Computed values

rhombohedral LiBiS2 in #166 by RPBE => calculated band gap 1.48 eV
SiGe in P-3m1 by GFN1-xTB (tight binding) => calculated band gap 0.24 eV; vs measured: Si0.5Ge0.5 (alloy, amorphous): optical gap 1.45 eV (film, hydrogenated a-Si,Ge:H, about 50 at.% Ge, glow discharge, Tauc plot)
RbCuInN2 in P-4m2 by TPSS => calculated band gap 0.00 eV
CrOsO6 in P4/mbm by LAK => calculated band gap 0.00 eV
tetragonal Ni2PtPd in #123 by DFT (PBEsol) => calculated band gap 0.00 eV
wurtzite zinc oxide, P = 8 GPa by HSE06@PBE => calculated band gap 2.69 eV; vs measured: ZnO (wurtzite, P63mc) at ambient pressure: band gap 3.2 eV
α-tungsten diphosphide, P = 1.5 GPa by DFT (r2SCAN) => calculated band gap 0.00 eV; vs measured: WP2 (Cmc21) at ambient pressure: band gap 0 eV (a metal, no gap)
wurtzite aluminum phosphide by GW (G₀W₀@PBE) => calculated band gap 2.78 eV; vs measured: AlP (zinc blende, F-43m): band gap 2.43 eV (298 K)
LiCo2GaO4 in C2/m by DFT (PBE) => calculated band gap 0.00 eV
Al2PAs in R3m, -1.2% biaxial strain in the (0001) plane by GW (G₀W₀@PBE) => calculated band gap 1.97 eV
orthorhombic Cd2SeS in #31 by DFT (PBE) => calculated band gap 0.66 eV
Sc2InGaSe6 in P-3m1 by optB88-vdW => calculated band gap 0.00 eV
trigonal MgZn3O4 in #156, (10-10) in-plane biaxial strain of -0.75% by DFT (PBE) => calculated band gap 1.09 eV; vs measured: Mg0.25Zn0.75O (alloy, wurtzite, P63mc): band gap 3.8 eV (film, 300 K, optical absorption)
hexagonal Ge5C in #189 by DFT (PBE) => calculated band gap 0.00 eV
Zn5SSe3Te in Imm2 by HSEsol => calculated band gap 1.85 eV
monoclinic Ga3AlP2As2 in #8, -1.5% strain applied along the [001] axis by PBE+D3(BJ) => calculated band gap 1.26 eV
sphalerite zinc telluride by DFT-LDA => calculated band gap 1.29 eV; vs measured: band gap 2.26 eV (298 K)
tetragonal TiNbCoAl5 in #123 by RPBE => calculated band gap 0.00 eV
trigonal GeSi3 in #156, (0001) in-plane biaxial strain of +1.2% by GW (G₀W₀@PBE) => calculated band gap 0.81 eV
GeSiC2 in R3m, -1% biaxial strain in the (11-20) plane by optB88-vdW => calculated band gap 1.60 eV
hexagonal Na2S (sodium sulfide) in #194 by WC => calculated band gap 1.64 eV
HfTiS6, nanosheet, in-plane ε_xx = ε_yy = -1% by hybrid DFT (HSE06) => calculated band gap 1.35 eV
tetragonal HfO2 (hafnium oxide) in #136, at the lattice parameters of VO2 by DFT (PBEsol) => calculated band gap 3.93 eV; vs measured: HfO2 (phase not stated): band gap 5.6 eV (approximate, gate dielectric)
tetragonal Cd2TeSe in #115, (001) in-plane biaxial strain of -3% by PBEsol+D3(BJ) => calculated band gap 0.52 eV